DFT results

We ran N12 on L21 GaMnCo2 (-1% equibiaxial strain in (111)) and found that its net magnetic moment μ is 1.01 μB per atom. In the lab, unstrained GaMnCo2 (L21 full Heusler (Cu2MnAl type), Fm-3m) shows a saturation moment per atom of 1.012 μB (magnetometry).